AlN (Fm-3m), Cl substituting for N, 12.5% Cl
functional: MVS
computed widest DOS gap near the Fermi level E_F: 3.508 eV
computed energy gap between occupied and unoccupied states: 0.000 eV
measured: undoped AlN (2H, P63mc): band gap = 6.2 eV (300 K)

Ga7Te10 (R32), Fe substituting for Te (site 1 of 5), 1 in 20
functional: HSE06 hybrid DFT
computed widest DOS gap near the Fermi level E_F: 0.967 eV
computed energy gap between occupied and unoccupied states: 0.967 eV
net spin magnetisation per cell: 2 μ_B
max. atomic spin moment m_s: 2.856 μ_B

Cd2ZnSSe2 (P3m1), Hg on the Zn site, 1 in every 4 substituted
functional: HSE06 hybrid DFT
computed widest DOS gap near the Fermi level E_F: 1.589 eV
computed energy gap between occupied and unoccupied states: 1.589 eV

wurtzite zinc(II) selenide
functional: DFT-LDA
computed widest DOS gap near the Fermi level E_F: 1.124 eV
computed energy gap between occupied and unoccupied states: 1.124 eV
measured: band gap = 2.8 eV (wurtzite, 0 K, direct)

TiMo2S5Se, I on the S site (site 1 of 5) in a sheet, 1 in every 15 substituted
functional: WC
computed widest DOS gap near the Fermi level E_F: 0.723 eV
computed energy gap between occupied and unoccupied states: 0.000 eV

ordered In0.5Ga0.5P0.5Sb0.5 (Cm)
functional: HSE06 hybrid DFT
computed widest DOS gap near the Fermi level E_F: 0.393 eV
computed energy gap between occupied and unoccupied states: 0.393 eV

NaO2Br (P2_1/c)
functional: r2SCAN50
computed widest DOS gap near the Fermi level E_F: 7.046 eV
computed energy gap between occupied and unoccupied states: 7.046 eV

MgZn6Se5Te2 (R3m), neutral Te vacancy (next to 4 Zn), 42 atoms per supercell
functional: HSE06 hybrid DFT
computed widest DOS gap near the Fermi level E_F: 1.145 eV
computed energy gap between occupied and unoccupied states: 1.145 eV

HfZr2Ni4Bi4 (Fmm2), neutral Ni vacancy, 33 atoms per supercell
functional: HSE06 hybrid DFT
computed widest DOS gap near the Fermi level E_F: 0.383 eV
computed energy gap between occupied and unoccupied states: 0.383 eV

nickel germanate (Ni2GeO4) (Fd-3m), vanadium on the Ge site, 1 in every 4 substituted
functional: SOGGA11
computed widest DOS gap near the Fermi level E_F: 0.535 eV
computed energy gap between occupied and unoccupied states: 0.000 eV

InYAl2N4 (P3m1), Ge on the Al site (site 1 of 2), (0001) biaxial strain ε_∥ = +3% (ordered-cell indexing), 1 of 8 sublattice sites
functional: DFT-LDA
computed widest DOS gap near the Fermi level E_F: 1.065 eV
computed energy gap between occupied and unoccupied states: 0.000 eV

epsilon-indium(III) sulfide
functional: HISS
computed widest DOS gap near the Fermi level E_F: 2.061 eV
computed energy gap between occupied and unoccupied states: 2.061 eV
measured: In2S3 (I41/amd): band gap = 2.12 eV (powder, optical characterisation)

ordered Cs1.5Rb0.5AgBi (Pm), neutral Ar interstitial defect, 32 atoms per supercell
functional: DFT (PBEsol)
computed widest DOS gap near the Fermi level E_F: 0.791 eV
computed energy gap between occupied and unoccupied states: 0.791 eV

Sb4S3SeTe2 (Cm)
functional: SCAN+rVV10
computed widest DOS gap near the Fermi level E_F: 0.230 eV
computed energy gap between occupied and unoccupied states: 0.230 eV

ordered CdSe0.625Te0.375 (P3m1), neutral Se vacancy (site 3 of 5), 48 atoms per supercell
functional: HSE06 hybrid DFT
computed widest DOS gap near the Fermi level E_F: 1.089 eV
computed energy gap between occupied and unoccupied states: 1.089 eV

sodalite-type tetracalcium trialuminate
functional: HSE06 hybrid DFT
computed widest DOS gap near the Fermi level E_F: 5.596 eV
computed energy gap between occupied and unoccupied states: 5.596 eV

MgCdI4 (R-3m), Cu substituting for Cd, 1 in 4
functional: rVV10
computed widest DOS gap near the Fermi level E_F: 1.431 eV
computed energy gap between occupied and unoccupied states: 0.193 eV

SrGa2Se2Te2 (Cccm), Cl on the Se site, 1 in every 8 substituted
functional: HSE06 hybrid DFT
computed widest DOS gap near the Fermi level E_F: 1.742 eV
computed energy gap between occupied and unoccupied states: 0.000 eV

ordered Si0.5Ge0.5 (Pnnm), Sb on the Ge site, 1 in every 16 substituted
functional: HSE06 hybrid DFT
computed widest DOS gap near the Fermi level E_F: 1.064 eV
computed energy gap between occupied and unoccupied states: 0.000 eV
measured: Si0.5Ge0.5 (alloy, amorphous): optical gap = 1.43 eV (film, hydrogenated a-Si,Ge:H, about 50 at.% Ge, magnetron sputtered, Tauc plot)

WMo2S3Se3 (P3m1), Te on the Se site (site 2 of 3), 1 in every 12 substituted
functional: r2SCAN+D3(BJ)
computed widest DOS gap near the Fermi level E_F: 0.792 eV
computed energy gap between occupied and unoccupied states: 0.792 eV

RbH4VO2F4 (C2/c)
functional: r2SCAN meta-GGA
computed widest DOS gap near the Fermi level E_F: 3.420 eV
computed energy gap between occupied and unoccupied states: 1.257 eV

GaGeO3 (P-31m), Sn on the Ga site, 25% Sn doping
functional: DFT-LDA
computed widest DOS gap near the Fermi level E_F: 1.252 eV
computed energy gap between occupied and unoccupied states: 0.000 eV

Ga6AlP6As (R3m), neutral Ga vacancy (site 4 of 6), 42 atoms per supercell
functional: DFT (PBEsol)
remark: doubtful
computed widest DOS gap near the Fermi level E_F: 0.414 eV

Zn3Ga2Se6 (R3)
functional: WC
computed widest DOS gap near the Fermi level E_F: 1.225 eV
computed energy gap between occupied and unoccupied states: 1.225 eV

CsLaPbF6 (P3), neutral Li interstitial, 27-atom cell
functional: GAM
computed widest DOS gap near the Fermi level E_F: 3.607 eV
computed energy gap between occupied and unoccupied states: 0.348 eV

wolframite-type indium vanadate, Sc on the vanadium site, 1 in every 4 substituted
functional: r2SCAN+D3(BJ)
remark: doubtful
computed widest DOS gap near the Fermi level E_F: 1.030 eV

Cd8SeTe7 (R3m)
functional: revTPSS
computed widest DOS gap near the Fermi level E_F: 0.659 eV
computed energy gap between occupied and unoccupied states: 0.659 eV

monoclinic tungsten(VI) oxide (P2_1/c)
functional: HSE06 hybrid DFT
remark: doubtful
computed widest DOS gap near the Fermi level E_F: 2.818 eV
computed energy gap between occupied and unoccupied states: 2.818 eV
measured: band gap = 2.8 eV (monoclinic)

SrFeO6I (P312)
functional: HISS
remark: not the ground state
computed widest DOS gap near the Fermi level E_F: 4.061 eV
computed energy gap between occupied and unoccupied states: 4.061 eV
max. atomic spin moment m_s: 4.242 μ_B

Y3Sc2AlN6 (C2/m), neutral Y vacancy (site 1 of 2), 36 atoms per supercell
functional: HSE06 hybrid DFT
remark: doubtful: the moment doesn't fit the electron count, so bands are partly filled on this k-mesh
computed widest DOS gap near the Fermi level E_F: 0.951 eV
computed energy gap between occupied and unoccupied states: 0.000 eV
net spin magnetisation per cell: 2 μ_B
max. atomic spin moment m_s: 0.443 μ_B

BSF (P2_1/m), Br on the S site, 1 in every 16 substituted
functional: optB88-vdW
remark: doubtful: this method may have relaxed the cell to another structure than the given one
computed widest DOS gap near the Fermi level E_F: 2.844 eV

Rb6Ag3Cr3Se2Cl16 (P1), long dopant–dopant distance
functional: HSE06 hybrid DFT
remark: doubtful
computed widest DOS gap near the Fermi level E_F: 1.242 eV
computed energy gap between occupied and unoccupied states: 1.242 eV
net spin magnetisation per cell: 7 μ_B
max. atomic spin moment m_s: 3.017 μ_B